Q: What does r2SCAN give for La5Pd2Al3 [Cmcm]?
A: The average volume per atom is 27 Å³ per atom.

Q: What does r2SCAN give for Li₂GeTe₃ [Cmc2₁]?
A: The E_f is -0.6 eV/atom.

Task: estimate the the Bethe-Salpeter equation for an X-ray absorption spectrum (on r²SCAN's bands) result for Ba2(CN2)Br2 [C2/m].
Answer: BSE absorption cross-section at the first C K-edge peak 12.5 Mb

Q: What does r²SCAN+U give for rutile-type cobalt(II) fluoride?
A: The r2SCAN+U BTE phonon MFP at 50% thermal conductivity accumulation at 300 K is 16.1 nm and the r2SCAN+U BTE 4ph share of heat-carrying phonon scattering at T = 300 K is 13.2 %.

Q: What does strained cells' stresses (r²SCAN+rVV10) give for Sr₃SbBr₃ [Pm3̄m]?
A: The longitudinal modulus M passed to AMSET is 55 GPa.

Q: What does r2SCAN give for Ca₂ZrTiGe₂O₁₀ [P1̄]?
A: The calculated density is 4.31 g cm⁻³, the energy relative to competing phases is 5 meV atom⁻¹ and the cohesive energy is 6.09 eV/atom.

Task: estimate the HSE06+D3 result for chalcopyrite cadmium silicon arsenide [I4̄2d].
Answer: average volume per atom 23 Å³ per atom

Q: What does LDA give for Sr3Ag4Ga4 [Immm]?
A: The calculated density is 6.57 g cm⁻³, the energy relative to competing phases is 22 meV atom⁻¹ and the DOS(EF) is 0.55 per eV per atom.

Task: estimate the AMSET without the carriers' screening of phonons (r²SCAN's bands fitted to HSE06's, with spin-orbit coupling) result for Na₂MgGeO₄ [Pc].
Answer: fraction of hole scattering due to polar phonons in the pure crystal at 900 K 79 %, p-type power factor anisotropy at 900 K (AMSET, best-axis peak over worst-axis value at the same doping) 1.4, (S²σ)_max for hole doping along the highest-PF axis (AMSET, T = 900 K) 0.6 μW/(cm K²), hole conductivity σp from AMSET (10¹⁹ holes/cm³, 900 K) 0.00 S/cm and AMSET carrier mobility at a p-type doping level of 10¹⁹ cm⁻³ and T = 900 K 0.0 cm2/V·s

Q: What does strained cells' stresses (r²SCAN) give for Cd₂Si₂AsP₃ [C2]?
A: The longitudinal modulus M passed to AMSET is 133 GPa.

Q: What does perturbation theory (r²SCAN) give for In3AlP4 [P-43m]?
A: The electronic relative permittivity εel provided to AMSET is 8.9.

Task: estimate the r2SCAN result for a (101)-oriented SrPdPb surface [Pnma].
Answer: workfunction 2.6 eV

Task: estimate the r²SCAN+rVV10 result for MnSn₄ [I4/mmm].
Answer: E_f 0.0 eV/atom

Q: What does r2SCAN give for Zr₂AlN MAX phase?
A: The Drude plasma frequency calculated with r2SCAN is 4.08 eV, the 300 K resistivity of 8-nm-wide square nanowires calculated with the r²SCAN functional is 37.7 micro-ohm cm, the phonon-limited resistivity at 77 K from the Ziman formula (r2SCAN) is 2.69 micro-ohm cm, the Drude transport lifetime τtr at T = 300 K is 11.9 fs, the temperature coefficient of the phonon-limited resistivity at 300 K in r2SCAN is 0.401 % per K and the r2SCAN electrical resistivity anisotropy ratio (max/min) is 1.34.

Q: What does r²SCAN+U give for Sr₁₆Cu₈O₂₃ [P1̄] (remark: without scattering by spins)?
A: The κL along a at 300 K (BTE, r2SCAN+U) is 5.59 W/m-K, the lattice thermal conductivity along the b axis at 300 K (BTE, r2SCAN+U) is 5.08 W/m-K, the phonon thermal conductivity in the c direction at 300 K from the BTE with r2SCAN+U force constants is 4.86 W/m-K, the largest principal value of the r2SCAN+U BTE lattice thermal conductivity tensor at 300 K is 5.64 W/m-K and the orientation-averaged κph at 300 K with all elements monoisotopic (Boltzmann transport, r2SCAN with a Hubbard U correction) is 5.23 W/m-K.

Q: What does r²SCAN, quasi-harmonic to first order give for CaRh₆B₄ [P6/mmm]?
A: The mean linear thermal expansion coefficient at 300 K from r2SCAN is 7.4 ×10⁻⁶ K⁻¹, the linear thermal expansivity α averaged from 300 K to 1000 K using the r2SCAN meta-GGA is 8.65 ×10⁻⁶ K⁻¹, the thermodynamic Gruneisen parameter γth at T = 300 K from the r2SCAN meta-GGA is 1.69 and the constant-volume thermal pressure coefficient at 300 K from the r2SCAN functional is 4.26 MPa/K.

Q: What does HSE06 give for NaDyS₂ [R3̄m] (remark: 4f levels left out)?
A: The theoretical band gap Eg is 3.2 eV.

Q: What does r²SCAN+U give for LiTiVO₄ [P4₃]?
A: The E_f is -2.8 eV/atom.

Q: What does r2SCAN give for RbPd₄Sb₁₂ [Im3̄]?
A: The E_f is -0.3 eV/atom.

Q: What does r2SCAN give for bixbyite In2O3 [Ia-3] (remark: without LO-TO splitting)?
A: The highest-frequency Γ mode without LO–TO splitting is 619 cm^-1.
Measurements on In2O3 (Ia-3) find a highest zone-centre phonon of 636 cm⁻¹ (at 10 K, by Raman spectroscopy, on a single crystal).

Q: What does r²SCAN+rVV10 give for a (011̄5)-oriented Sr₃Nb₂O₈ surface [R3̄m]?
A: The surface energy per unit area is 0.9 J/m².

Q: What does r2SCAN give for NaBeAs [P6₃/mmc]?
A: The average volume per atom is 19 Å³ per atom.
Experimentally, it has a volume of 18.85 Å³/atom (diffraction).

Task: estimate the r²SCANh result for NaAgGa₂O₄ [P3̄m1].
Answer: high-frequency dielectric constant ε∞ 4.18, lowest zone-center optical phonon frequency 61 cm^-1 and max. Gamma-point phonon frequency (incl. LO/TO splitting) 708 cm^-1

Q: What does r2SCAN give for CaRuO₄ [P1̄]?
A: The average volume per atom is 13 Å³ per atom.